HSEsol run on LaHS (P63/mmc) finished: volume = 17.4 Å³ per atom
r2SCAN run on Na2MnOsO6 (sodium manganese osmium oxide) (P21/c) finished: net magnetic moment = 0.15 μB per atom
HSE06 run on Cs4CdP2 (cesium cadmium phosphide) (R-3m) finished: theoretical band gap = 1.31 eV
r2SCAN run on Li2NiCu3Ge2 (lithium nickel copper germanide) (P4/nmm) finished: formation energy = -0.20 eV per atom
r2SCAN run on CaFe2P2 (I4/mmm) finished: largest atomic moment = 2.21 μB, magnetisation = 0.00 T, size of the spin polarisation at Fermi level = 0.0 %, lead of parallel spins over the best other order = -62 meV per magnetic atom
r2SCAN+rVV10 run on Ca2Ge2ICl5 (P-3m1) finished: density = 3.03 g/cm³, energy above competing phases = 47 meV/atom, cohesive energy = 3.88 eV/atom, states at Fermi level = 0.01 per eV per atom
HSEsol run on ZrCl2 (Pnma) finished: volume = 24.0 Å³ per atom [measured: ZrCl2 (R3m): volume = 21.33 Å³/atom (diffraction)]
r2SCAN run on MnCo4Ga2Al intermetallic (P4/mmm) finished: bulk modulus = 175 GPa
r2SCAN+rVV10 run on Cs2NaAgCl6 (Fm-3m) finished: density = 3.61 g/cm³, energy above competing phases = 49 meV/atom, cohesive energy = 2.96 eV/atom
PBE run on Ba3TlO (Pm-3m) finished: density = 6.22 g/cm³, energy above competing phases = -6 meV/atom, cohesive energy = 3.36 eV/atom, states at Fermi level = 1.20 per eV per atom
r2SCAN run on antiperovskite Mn3InN (Pm-3m), substrate: KTaO3(001) finished: strain at the best simple match to KTaO3(001) = 2.5 %, strain at the best match to KTaO3(001) that keeps its symmetry = 2.5 %, strain at the best simple match to KTaO3(001) that keeps its symmetry = 2.5 %
r2SCAN+U run on RbNaCr2O4 (rubidium sodium chromium oxide) (R-3m) finished: net magnetic moment = 0.00 μB per atom
r2SCAN+rVV10 run on cubic CsPbF3 (Pm-3m) finished: net magnetic moment = 0.00 μB per atom
r2SCAN+D4 run on ZrCl3 (zirconium chloride) (C2/m) finished: volume = 26.1 Å³ per atom
r2SCAN+D3 run on RbSb4F13 (P1) finished: net magnetic moment = 0.00 μB per atom
r2SCAN+rVV10 run on Rb2Cr3Mo3S6 (rubidium chromium molybdenum sulfide) (P-6) finished: density = 4.61 g/cm³, energy above competing phases = 111 meV/atom, cohesive energy = 4.40 eV/atom
r2SCAN+U run on K2CoFeO4 (Pc) finished: net magnetic moment = 0.12 μB per atom
r2SCAN+U run on NiInF6 (nickel indium fluoride) (P-1) finished: formation energy = -2.31 eV per atom
r2SCAN run on CaCu2Si2 (I4/mmm), no spin finished: volume = 16.1 Å³ per atom [measured: CaCu2Si2 (I4/mmm): volume = 16.32 Å³/atom (diffraction)]
r2SCAN run on Ta3VCoOs3 intermetallic (R-3m) finished: net magnetic moment = 0.00 μB per atom
r2SCAN+U run on Mn2(CO3)(SeO3) (Pmn21) finished: formation energy = -1.60 eV per atom
r2SCAN run on CsAuF4 (cesium gold fluoride) (I4/mcm) finished: net magnetic moment = 0.00 μB per atom
PBEsol+U+V (U and V by linear response) run on LiCoF4 (lithium cobalt fluoride) (P21/c), element: Co finished: band gap by PBEsol+U+V = 3.19 eV
the RPA on formation and cohesion (on PBEsol's orbitals) run on cubic Ca2Sn (Fm-3m) (remark: from white Sn) finished: formation energy by the RPA = -0.69 eV per atom